When rhombohedral Mg₂B₂N (R3̄m) is calculated with r2SCAN, the formation energy from the elements is -0.32 eV per atom.

When monoclinic BaTiOF₄ (Cc) is calculated with r2SCANh, the cell volume per atom is 14.8 Å^3/atom. Experiment gives BaTiOF4 (Pbcm) a volume of 14.02 Å³/atom (diffraction).

We ran isotropic Eliashberg theory in r2SCAN on TiAs2Se2 (R-3m) (spin-orbit: if heavy) (remark: relaxed again to a c axis 7% longer than its try's) and found that its isotropic Migdal–Eliashberg critical temperature is 0.0 K.

We ran PBEsol on tetragonal BaPd₂Ge₂(105) (I4/mmm) and found that its WF is 3.10 eV.

When orthorhombic Ca₄GaSn₃ (Pmm2) is calculated with r2SCAN, the shear modulus of elasticity is 29 GPa and the E is 71 GPa.

We ran r2SCAN+rVV10 on the (10-10) surface of Re2C (P63/mmc) and found that its WF is 4.99 eV.

When tetragonal HfO₂ (I4/m) is calculated with PBE0, the calculated VBM–CBM gap is 7.09 eV. Experimentally, HfO2 (P21/c) has a band gap of 5.9 eV.

When tetragonal Ti₂MoCu (P4/nmm) is calculated with r2SCAN, the calculated VBM–CBM gap is 0.00 eV.

We ran a photodiode's simulation (drift-diffusion, with HSE06's gap and AMSET on r2SCAN's bands) on rhombohedral MgAl₂S₄ (R3̄m) and found that its product of 3 dB bandwidth and QE is 0.00 GHz and its QE at 430 nm is 0.00 %.

When tetragonal HfTi₂O₆(100) (I4₁/amd) is calculated with r2SCAN+rVV10, the surface energy is 1.02 J m-2.

When tetragonal Cs₂Al₇Sb₅ (P4̄m2) is calculated with HSE06, the mass density is 3.95 g/cm^3 and the energy above the lowest-energy combination of other phases is 102 meV per atom.

We ran HSE06 on rhombohedral LiNbO₃ (R3) (remark: without LO-TO splitting) and found that its highest optical phonon frequency at Γ is 903 cm⁻¹. In the lab, LiNbO3 (R-3) shows a highest zone-centre phonon of 738 cm⁻¹ (powder, Raman scattering).

When wurtzite LiF (P63mc) is calculated with r2SCAN, the formation energy from the elements is -3.14 eV per atom. Experiment gives LiF (rock salt, Fm-3m) a formation enthalpy of -146 kcal/mol.

We ran r2SCAN+rVV10 on rhombohedral Sb₃Te₂(011̄8) (R3̄m) and found that its surface energy is 0.40 J m-2.

We ran r2SCAN, for the best-conducting or the mean polarisation on cubic Ti₇N₈ (Fm3̄m) and found that its lowest plasmon energy (best-conducting or mean polarization) is 1.65 eV.

We ran phonons at Γ and the response to a field (r2SCAN) on tetragonal Ag₂BeGeO₄ (I4̄) and found that its low-frequency dielectric constant used as input to AMSET is 10.4 and its effective POP energy is 47 meV.